Crystal, Space group, Functional, Remark, Theoretical band-gap energy [eV], lab value
In₃Se₂S₂, "Cm, No. 8", r2SCAN+rVV10, -, 0.57, -
ordered CdTe₀.₅S₀.₅, "I4̄2d, No. 122", DD-r2SCANH with spin-orbit coupling, -, 1.86, -
Ta₂ZnGa₂Al₃, "P4̄m2, No. 115", DFT-r2SCAN, -, 0.00, -
CuAlTeSe, "Cc, No. 9", DD-r2SCANH with spin-orbit coupling, -, 2.30, -
Pb₆Se₅, "C2/m, No. 12", r2SCAN+rVV10, -, 0.00, -
MnPdCr₄S₈, "F4̄3m, No. 216", DFT-HSE06, -, 0.00, -
Ra4ZrTi3O12, I4mm, DFT-HSE06, -, 3.61, -
ordered MgSe₀.₂S₀.₈, "I4/mmm, No. 139", r2SCAN+rVV10, -, 3.21, -
Ca5(PO4)3, P63/m, DFT-HSE06, -, 0.00, -
NaCu₂NbS₄, "Ama2, No. 40", DFT-HSE06, -, 2.70, -
SmAuGe, P63mc, DFT-r2SCAN, 4f levels left out, 0.00, -
Sr₃(SH)₄S, "C2, No. 5", DFT-HSE06, -, 4.57, -
langasite-type Ca₃Ga₃NbSi₂O₁₄, -, G0W0 with spin-orbit coupling, -, 6.30, -
AcGaO₃, "Pm3̄m, No. 221", G0W0 with spin-orbit coupling, -, 5.57, -
CrB-type NiB, -, DFT-r2SCAN, -, 0.00, "band gap = 0 eV (metallic, no gap)"
CaAl₂O₄, "P2₁/m, No. 11", DD-r2SCANH, -, 8.68, -
SrZnO₂, "Pmc2₁, No. 26", DFT-HSE06, -, 3.05, "SrZnO2 (Pnma): band gap = 3.95 eV (nanostructure, optical absorption edge)"
TmCoSi₂, "Cmcm, No. 63", DFT-r2SCAN, 4f levels left out, 0.00, -
Hg2Sn2Sb3P, C2, DFT-HSE06, -, 0.00, -
CaGa2S4, Cccm, DFT-HSE06, -, 3.79, "CaGa2S4 (orthorhombic, Fddd): band gap = 4.2 eV"
TlSe-type TlInTe₂, -, DD-r2SCANH with spin-orbit coupling, -, 1.19, band gap = 0.86 eV (indirect)
HgGa₄Sb₄Te, "R3m, No. 160", DFT-r2SCAN, without spin-orbit coupling, 0.12, -
matlockite (PbClF), -, DFT-HSE06, -, 4.52, "optical gap = 4.59 eV (single crystal, transmission edge)"
Sm₂O₂Se, "P3̄m1, No. 164", HSE06+D3, 4f levels left out, 3.13, -
CdInAsS, "R3m, No. 160", vdW-DF-cx, -, 0.05, -
Ag₃CuIn₄Te₈, "P4̄, No. 81", r2SCAN+rVV10, -, 0.50, -
Cu₂HgGeTeSe₃, "Cm, No. 8", r2SCANh, -, 0.41, -
KPt₂S₃, "R3̄m, No. 166", DFT-HSE06, -, 2.12, -
ordered Mg₀.₇₅Cd₀.₂₅Se, "P4̄3m, No. 215", DFT-r2SCAN, -, 2.61, -
OsAl, "Pm3̄m, No. 221", DFT-r2SCAN, -, 0.00, "band gap = 0 eV (a metal, no gap)"
NaGaS₂, "I4̄2d, No. 122", DFT-HSE06, -, 3.81, -
chalcopyrite MgSnAs2, I-42d, DD-RSH-CAM with spin-orbit coupling, -, 1.32, -